HSE06@PBE gives Cd4Sn2SiGeO12 (space group R-3) a theoretical bandgap of 2.46 eV.
PBE0 gives Zn2SSe (space group P3m1) a theoretical bandgap of 3.53 eV.
PBE predicts that Cd2HgTe3 (space group P3m1, no. 156) ([1-100]–[11-20] shear strain: +2.25%) (remark: doubtful: the gap is so narrow that the bands may be crossed or inverted) has a theoretical bandgap of 0.06 eV.
PBE predicts that ordered Mg0.5Zn0.5O (space group P3m1, no. 156) has a theoretical bandgap of 1.56 eV. When Mg0.5Zn0.5O (alloy) is measured, the band gap is 4.5 eV (film, metastable solid solution).
PBEsol predicts that Sn6SeTe5 (space group P2/m) has a theoretical bandgap of 0.00 eV.
HSE06@PBE gives I2OSr2 (space group Ibam, no. 72) ((100) biaxial strain, ε = +0.5%) (remark: doubtful: the step to a band edge, which was taken from another method's bands, may not hold here) a theoretical bandgap of 4.33 eV.
PBE0@PBE gives AlGa2N3 (space group Cc, no. 9) ((001) biaxial strain, ε = -3%) a theoretical bandgap of 4.48 eV. In the lab, AlGa2N3 (alloy, P63mc) shows a band gap of 4.09 eV (film, photoluminescence peak).
HSE06 gives a sheet of WMoO6 a theoretical bandgap of 2.39 eV.
HSE06@PBE predicts that Si2N2O (disilicon dinitride oxide) (space group Cmc2_1, no. 36) ((010) biaxial strain, ε = -3.6%) has a theoretical bandgap of 7.13 eV.
revPBE gives CdMg2O6Zn3 (space group Pmmm, no. 47) ((001) biaxial strain, ε = +1.6%) a theoretical bandgap of 1.04 eV.
rSCAN gives NbO6Rb2V (space group Fm-3m, no. 225) a theoretical bandgap of 0.82 eV.
PBE predicts that a sheet of Hf3Se5S (+1.6% biaxial strain in its plane) has a theoretical bandgap of 0.91 eV.
PBEsol predicts that ordered Ti0.5Zr0.5C (space group P4/mmm, no. 123) has a theoretical bandgap of 0.00 eV.
LAK gives Al4NbSb4Sc2V (space group C222, no. 21) ((010) biaxial strain, ε = +1.6%) a theoretical bandgap of 0.00 eV.
HSE06 predicts that KLaO6Ti2 (space group I-42m, no. 121) ((001) biaxial strain, ε = +3%) has a theoretical bandgap of 3.26 eV.
HSE06@PBE gives K2Te (space group Fm-3m) (+3.6% shear strain between [001] and [110]) a theoretical bandgap of 2.77 eV.
HSE06@PBE gives BCT-zinc oxide (+1% [001] uniaxial strain) a theoretical bandgap of 2.50 eV. Experimentally, unstrained ZnO (wurtzite, P63mc) has a band gap of 3.37 eV.
PBEsol predicts that AsBiIn2 (space group P-4m2, no. 115) has a theoretical bandgap of 0.00 eV.
PBEsol gives AgAl6Hf4Zn (space group C2/m, no. 12) ([010]–[100] shear strain: +1.5%) a theoretical bandgap of 0.00 eV.
rSCAN predicts that Ru (ruthenium) (+1.5% equibiaxial strain in (10-10), other strain components zero) has a theoretical bandgap of 0.00 eV. In experiments on unstrained Ru (P63/mmc), the band gap is 0 eV (a metal, no gap).
GW (G0W0 from PBE) gives AlAs2B (space group P3m1, no. 156) (remark: doubtful: the step to a band edge, which was taken from another method's bands, may not hold here) a theoretical bandgap of 0.93 eV.
HSE06@PBE gives Br2Cl4CsRbSn (space group I-4m2, no. 119) ([100]–[001] shear strain: +3%) a theoretical bandgap of 3.18 eV.
PBEsol predicts that Sn3Ge6Si (space group R3m) (+1% biaxial strain in the (0001) plane) has a theoretical bandgap of 0.00 eV.
HSE06@PBE predicts that Sn3S2Se4 (space group P-3m1) has a theoretical bandgap of 1.26 eV.